formula	symmetry	theory	result	experiment
trigonal AlBaGeH	P3m1	DFT (r2SCAN)	pressure dependence ∂νi/∂P of the highest-frequency vibration 12.1 cm-1/GPa; −∂ln ν/∂ln V for the topmost phonon mode 0.45; lowest Grüneisen parameter among modes from 50 cm-1 upward 0.45; incompressibility 49 GPa	-
monoclinic lithium yttrium polyphosphate	C2/c	DFT (r2SCAN)	pressure dependence ∂νi/∂P of the highest-frequency vibration 4.0 cm-1/GPa; −∂ln ν/∂ln V for the topmost phonon mode 0.18; lowest Grüneisen parameter among modes from 50 cm-1 upward -0.1; incompressibility 59 GPa	-
cubic MgSe8Zn7	F-43m	DFT (r2SCAN)	pressure dependence ∂νi/∂P of the highest-frequency vibration 7.5 cm-1/GPa; −∂ln ν/∂ln V for the topmost phonon mode 1.51; lowest Grüneisen parameter among modes from 50 cm-1 upward -1.5; incompressibility 63 GPa	-
alpha-MoB2	P6/mmm	DFT (r2SCAN)	pressure dependence ∂νi/∂P of the highest-frequency vibration 3.5 cm-1/GPa; −∂ln ν/∂ln V for the topmost phonon mode 1.27; lowest Grüneisen parameter among modes from 50 cm-1 upward 1.18; incompressibility 310 GPa	bulk modulus = 317 GPa (powder, synchrotron XRD in a diamond anvil cell to 32.1 GPa)
ZnGa2SiAs4	I-42m	DFT (r2SCAN)	pressure dependence ∂νi/∂P of the highest-frequency vibration 6.3 cm-1/GPa; −∂ln ν/∂ln V for the topmost phonon mode 1.22; lowest Grüneisen parameter among modes from 50 cm-1 upward -0.9; incompressibility 75 GPa	-
hexagonal AgBiCa	P6_3mc	r2SCAN+rVV10	pressure dependence ∂νi/∂P of the highest-frequency vibration 5.2 cm-1/GPa; −∂ln ν/∂ln V for the topmost phonon mode 1.29; lowest Grüneisen parameter among modes from 50 cm-1 upward 1.29; incompressibility 52 GPa	-
tetragonal AgAsIn2Se2	I-4m2	r2SCAN+rVV10	pressure dependence ∂νi/∂P of the highest-frequency vibration 4.5 cm-1/GPa; −∂ln ν/∂ln V for the topmost phonon mode 1.12; lowest Grüneisen parameter among modes from 50 cm-1 upward 1.12; incompressibility 56 GPa	-
rhombohedral Ba4IrO6	R-3c	DFT (r2SCAN)	pressure dependence ∂νi/∂P of the highest-frequency vibration 5.0 cm-1/GPa; −∂ln ν/∂ln V for the topmost phonon mode 0.82; lowest Grüneisen parameter among modes from 50 cm-1 upward 0.47; incompressibility 87 GPa	-
tetragonal Ba5FSb3	I4/mcm	r2SCAN+rVV10	pressure dependence ∂νi/∂P of the highest-frequency vibration 10.3 cm-1/GPa; −∂ln ν/∂ln V for the topmost phonon mode 1.25; lowest Grüneisen parameter among modes from 50 cm-1 upward 0.2; incompressibility 30 GPa	-
orthorhombic CsF5Pd2	Imma	DFT (r2SCAN)	pressure dependence ∂νi/∂P of the highest-frequency vibration 9.6 cm-1/GPa; −∂ln ν/∂ln V for the topmost phonon mode 0.68; lowest Grüneisen parameter among modes from 50 cm-1 upward -0.4; incompressibility 37 GPa	-
antifluorite dimagnesium carbide	-	DFT (r2SCAN)	pressure dependence ∂νi/∂P of the highest-frequency vibration 8.2 cm-1/GPa; −∂ln ν/∂ln V for the topmost phonon mode 1.95; lowest Grüneisen parameter among modes from 50 cm-1 upward 1.1; incompressibility 98 GPa	bulk modulus = 87 GPa (cubic)
rhombohedral BiS3Sc	R3c	DFT (r2SCAN)	pressure dependence ∂νi/∂P of the highest-frequency vibration 6.6 cm-1/GPa; −∂ln ν/∂ln V for the topmost phonon mode 1.20; lowest Grüneisen parameter among modes from 50 cm-1 upward -0.08; incompressibility 62 GPa	-
triclinic STe	P1	r2SCAN+rVV10	pressure dependence ∂νi/∂P of the highest-frequency vibration -5.7 cm-1/GPa; −∂ln ν/∂ln V for the topmost phonon mode -0.22; lowest Grüneisen parameter among modes from 50 cm-1 upward -0.38; incompressibility 16 GPa	-
monoclinic gallium vanadate	C2/m	DFT (r2SCAN)	pressure dependence ∂νi/∂P of the highest-frequency vibration 3.2 cm-1/GPa; −∂ln ν/∂ln V for the topmost phonon mode 0.50; incompressibility 151 GPa	-
cubic AlIn3P4	P-43m	DFT (r2SCAN)	pressure dependence ∂νi/∂P of the highest-frequency vibration 8.6 cm-1/GPa; −∂ln ν/∂ln V for the topmost phonon mode 1.62; lowest Grüneisen parameter among modes from 50 cm-1 upward -1.4; incompressibility 74 GPa	-
Zr3Al2	P42/mnm	DFT (r2SCAN)	pressure dependence ∂νi/∂P of the highest-frequency vibration 5.0 cm-1/GPa; −∂ln ν/∂ln V for the topmost phonon mode 1.42; lowest Grüneisen parameter among modes from 50 cm-1 upward 0.2; incompressibility 111 GPa	-